Crystal & Symmetry & System & lab value & Method & Result \\
\hline
Mn3Fe & Pm-3n & double counting: fixed, bands: r2scan, kelvin: 600 & - & r2SCAN+DMFT at 600 K with a fixed double counting, paramagnetic, with an assumed rate for phonons & electrical resistivity at 600 K from dynamical mean-field theory 100 uOhm cm; S (DMFT, 600 K) -5 μV K⁻¹ \\
Pt3Te4 & P-3m1 & spin-orbit: if heavy & - & Eliashberg theory (on r2SCAN's linear response, with PBEsol's spin-orbit correction) & isotropic Eliashberg T$_{c}$ 2.7 K; T$_{c}$ (anisotropic Eliashberg, r2SCAN, any SOC correction included) 2.9 K; λ$_{e}$-ph 0.73; r2SCAN logarithmically averaged phonon energy ħω_log, with the spin-orbit coupling correction if any 8.3 meV; electronic heat capacity coefficient calculated with r2SCAN, after any correction for spin-orbit interaction 14.04 mJ/(mol K²); clean-limit London penetration depth (r2SCAN, with any spin-orbit correction) 67 nm \\
Ti$_{4}$VC$_{5}$ & #166 & - & - & DFT (r2SCAN) & G-modulus 205 GPa; modulus of elasticity 493 GPa \\
Hf$_{2}$IrPtSnBi & #25 & - & - & DFT (r2SCAN) & ΔH$_{f}$ -0.89 eV/atom \\
CuPd3O6 & Cmmm & - & - & r2SCAN+U & ΔH$_{f}$ -0.66 eV/atom \\
(112) Ba$_{2}$SbO$_{4}$ surface & #139 & - & - & DFT (PBEsol) & workfunction 1.82 eV \\
Ta3N2 & R-3c & - & - & DFT (r2SCAN) & volumetric mass density 15.45 g/cc; energy relative to the most stable decomposition products 101 meV/atom; cohesion energy 7.75 eV/atom; density of states at the Fermi level 0.45 per eV per atom \\
KAcS$_{2}$ & #194 & - & - & r2SCAN+rVV10 & bulk elastic modulus 38 GPa \\
(100) rock-salt aluminum phosphide surface & - & - & - & DFT (r2SCAN) & workfunction 4.88 eV \\
ScHO & #14 & - & - & hybrid DFT (HSE06) & net spin moment 0.00 μB per atom \\
TiSi15C16 & P3m1 & - & - & hybrid DFT (HSE06) & volumetric mass density 3.28 g/cc; energy relative to the most stable decomposition products 79 meV/atom \\
Sc2Si4O11 & P-1 & - & - & DFT (r2SCAN) & bulk elastic modulus 124 GPa \\
Ba(O$_{2}$)$_{3}$ & #15 & - & - & hybrid DFT (HSE06) & calculated band-gap energy 1.23 eV \\
KBa2GaO4 & Pnma & temperature: 300 & - & DFT (r2SCAN) & κ$_{L}$ along c at 300 K (r2SCAN-BTE) 1.34 W/(m K) \\
alpha-Zr & P63/mmc & - & volume = 23.28 Å³/atom (diffraction) & DFT (r2SCAN) & cell volume per atom 23.5 Å3/atom \\
Y6Al2C & Fm-3m & spin-orbit: if heavy & - & isotropic Eliashberg theory in r2SCAN & isotropic Eliashberg T$_{c}$ 0.6 K \\
AsTe$_{2}$ & #14 & - & - & r2SCAN+rVV10 & bulk elastic modulus 20 GPa \\
RbBaYSe$_{3}$ & #12 & - & - & DFT (r2SCAN) & cell volume per atom 32.6 Å3/atom \\
TaOCl$_{3}$ & #136 & - & - & r2SCAN+rVV10 & G-modulus 18 GPa; modulus of elasticity 44 GPa \\
NaZnSnSb & #169 & - & - & DFT (r2SCAN) & cell volume per atom 27.1 Å3/atom \\
MgW$_{6}$O$_{12}$ & #146 & temperature: 300 & - & hybrid DFT (HSE06) & lattice thermal conductivity along the most conductive direction at 300 K from the Boltzmann transport equation with HSE06 14.82 W/(m K); directionally averaged lattice thermal conductivity κ$_{L}$ of the isotopically pure crystal at 300 K from the HSE06 phonon BTE 10.62 W/(m K); 4-phonon scattering normalised by total scattering for heat-transporting modes at 300 K (phonon Boltzmann equation, HSE06 hybrid DFT) 2.1 %; κ-weighted median phonon MFP (HSE06, BTE, 300 K) 158.0 nm; lattice thermal conductivity κ$_{a}$ at 300 K (Boltzmann transport, HSE06 hybrid functional) 8.47 W/(m K); bb component of the lattice thermal conductivity tensor at 300 K (BTE with HSE06 force constants) 8.47 W/(m K) \\
Pt5Al2O4 & P3m1 & - & - & DFT (r2SCAN) & ΔH$_{f}$ -1.54 eV/atom \\
Bi$_{3}$Co$_{2}$NbO$_{9}$ & #14 & - & - & r2SCAN+U & ΔH$_{f}$ -1.72 eV/atom \\
CsFe2As2 & I4/mmm & (001) surface & - & DFT (r2SCAN) & IP 1.04 eV \\
CaAl$_{3}$ & #166 & - & - & DFT (r2SCAN) & cell volume per atom 20.3 Å3/atom \\
(10-11) Sr$_{2}$Pb surface & #194 & - & - & DFT (r2SCAN) & workfunction 2.17 eV \\
pyrite-type CdSe$_{2}$ & - & temperature: 600, bands: hse06, carriers: electrons, doping: 19 & - & AMSET without the carriers' screening of phonons (r2SCAN's bands fitted to HSE06's, with spin-orbit coupling) & Seebeck coefficient calculated with AMSET at 600 K and an electron concentration of 10¹⁹ cm⁻³ -461 μV K⁻¹; (S²σ)_max (n-type, T = 600 K, AMSET) 17.6 μW/(cm K²); maximum n-type power factor along the best axis at 600 K (AMSET) 17.6 μW/(cm K²); AMSET peak σS² along the most favourable axis divided by σS² along the least favourable axis at equal n-type doping and 600 K 1.0; ZT at optimal n-type doping (T = 600 K, assumed κ$_{L}$) 0.69 \\
Zn$_{2}$Si$_{5}$O$_{12}$ & #4 & - & - & DFT (r2SCAN) & cell volume per atom 13.6 Å3/atom \\
Sc$_{3}$Zr$_{2}$N$_{4}$ & #166 & - & - & isotropic Eliashberg theory in r2SCAN & isotropic Eliashberg T$_{c}$ 0.5 K \\
La$_{2}$PdO$_{4}$ & #64 & spin-paired calculation & La2PdO4 (I4/mmm): density = 7.177 g/cm³ (powder, X-ray) & DFT (r2SCAN) & volumetric mass density 7.05 g/cc; cohesion energy 6.17 eV/atom \\
CsIr$_{5}$S$_{8}$ & #12 & temperature: 600, bands: hse06, carriers: holes, doping: 19 & - & perturbation theory (r2SCAN) & electronic dielectric constant supplied to AMSET 13.0 \\
ordered ZnI$_{0.5}$Br$_{2.5}$ & #5 & - & - & r2SCANh & optical dielectric constant 3.38; wavenumber of the lowest optical phonon at the Γ point 33 cm-1; highest optical phonon frequency for q → 0 including the nonanalytic term 238 cm-1 \\